* In$_{2}$S$_{3}$ (space group Fddd, orthorhombic), (010)-oriented surface, thickness t = 10.7 Å: GGA-PBEsol calculated E$_{g}$ (direct) 0.973 eV; vs lab value: bulk In2S3 (β, I41/amd): smallest direct gap 2.03 eV (300 K, optical)
* In$_{3}$Ga$_{3}$SeTe$_{5}$ (space group Cm, monoclinic), ultrathin sheet, 1L: HISS calculated E$_{g}$ (direct) 2.304 eV
* Sn2PtS6 (space group C2/m): optB88-vdW calculated E$_{g}$ (direct) 1.550 eV
* Ba$_{2}$Ag$_{2}$S$_{2}$Se (space group C2/m, monoclinic), (001)-oriented surface, thickness t = 17.8 Å: HLE16 calculated E$_{g}$ (direct) 2.533 eV
* SbAsTe$_{3}$ (space group Pnma, orthorhombic), ultrathin sheet, 2 ML: rVV10 calculated E$_{g}$ (direct) 0.739 eV
* In$_{4}$N$_{3}$As (space group P3m1, trigonal), (11$\bar{2}$0)-oriented surface, thickness t = 3.7 Å: r²SCAN calculated E$_{g}$ (direct) 1.685 eV
* ordered CdS$_{0.25}$Se$_{0.75}$ (space group C2/m, monoclinic): HSE calculated E$_{g}$ (direct) 0.523 eV
* Ba3WO6 (space group C2/m), (010) surface, 12.1 Å film: HSE calculated E$_{g}$ (direct) 3.970 eV
* ordered AlP$_{0.4}$Sb$_{0.6}$ (space group I$\bar{4}$m2, tetragonal), (100)-oriented surface, thickness t = 8.3 Å: HSE calculated E$_{g}$ (direct) 1.488 eV
* Mg$_{2}$HgS$_{3}$ (space group Fdd2, orthorhombic), (010)-oriented surface, thickness t = 12.1 Å: r²SCAN calculated E$_{g}$ (direct) 2.493 eV
* Ga2AlSb3 (space group P63mc), (10-10) surface, 7.5 Å film: TM calculated E$_{g}$ (direct) 0.712 eV
* CuBiS$_{2}$ (space group Fdd2, orthorhombic): HSE calculated E$_{g}$ (direct) 1.334 eV; vs lab value: CuBiS2 (Pnma): band gap 1.65 eV
* BeGeN$_{2}$ (space group Pna2$_{1}$, orthorhombic), (100)-oriented surface, thickness t = 7.7 Å: HISS calculated E$_{g}$ (direct) 3.290 eV; vs lab value: bulk BeGeN2 (Pmc21): band gap 4.9 eV (powder, diffuse reflectance)
* LaOH (space group F$\bar{4}$3m, cubic), (110)-oriented surface, thickness t = 6.0 Å: HSE12s calculated E$_{g}$ (direct) 4.048 eV
* B5P2AsSb2 (space group C2), (100) surface, 15.3 Å film: HSE calculated E$_{g}$ (direct) 0.845 eV
* Hf$_{2}$CN$_{4}$ (space group P$\bar{3}$m1, trigonal): HSE calculated E$_{g}$ (direct) 3.837 eV
* InGaAl2P4 (space group I-42m), (100) surface, 13.9 Å film: DFT-LDA calculated E$_{g}$ (direct) 1.204 eV
* WMoS3Se (space group Pmn21), sheet, 2 layers: HSE06+D3 calculated E$_{g}$ (direct) 1.915 eV
* Yb$_{2}$OS$_{2}$ (space group P2$_{1}$/c, monoclinic), (010)-oriented surface, thickness t = 10.0 Å: GAM (remark: 4f levels left out) calculated E$_{g}$ (direct) 2.446 eV
* Na$_{2}$ThP$_{2}$ (space group P$\bar{3}$m1, trigonal): GGA-PBEsol calculated E$_{g}$ (direct) 1.566 eV
* PdPS (space group Pbcn, orthorhombic): HSE06+D3 calculated E$_{g}$ (direct) 2.165 eV; vs lab value: optical gap 1.38 eV (single crystal, 298 K, optical transmission)
* In$_{2}$AlP$_{3}$ (space group Cmc2$_{1}$, orthorhombic), (110)-oriented surface, thickness t = 11.9 Å: HSE12 calculated E$_{g}$ (direct) 2.686 eV
* ZrS$_{2}$ (space group Fd$\bar{3}$m, cubic), (001)-oriented surface, thickness t = 12.9 Å: r2SCAN+SOC calculated E$_{g}$ (direct) 0.844 eV
* Pb$_{6}$S$_{5}$Te (space group C2/m, monoclinic), (010)-oriented surface, thickness t = 12.8 Å: sX-LDA calculated E$_{g}$ (direct) 1.409 eV
* Cu2AlBS4 (space group I-4): r²SCAN calculated E$_{g}$ (direct) 2.148 eV
* ullmannite-type IrSbSe (space group P213), (001) surface, 6.2 Å film: r²SCAN calculated E$_{g}$ (direct) 0.502 eV
* Nb$_{3}$TeCl$_{7}$ (space group P$\bar{3}$m1, trigonal), ultrathin sheet, 1L: HSE06+D3(BJ) calculated E$_{g}$ (direct) 1.671 eV, m$_{h}$* (harmonic average over directions) 4.457 m_e
* RbK2I3 (space group #164), (10-10) slab, 13.1-Å-thick slab: GGA-PBEsol calculated E$_{g}$ (direct) 2.683 eV
* Rb$_{2}$O, slab cut parallel to the (10$\bar{1}$0) plane, thickness ≈ 14 Å: HSE12s calculated E$_{g}$ (direct) 0.920 eV
* ScInSnF6 (space group P3), sheet, 1 layer: HSE12s calculated E$_{g}$ (direct) 4.860 eV
* BiAlO$_{3}$, slab cut parallel to the (001) plane, with a thickness of about 10 Å, orientation given in the ordered crystal's own axes: r²SCAN calculated E$_{g}$ (direct) 2.355 eV
* BiAs$_{3}$S$_{6}$ (space group P2$_{1}$/m, monoclinic): r2SCAN+D3(BJ) calculated E$_{g}$ (direct) 1.124 eV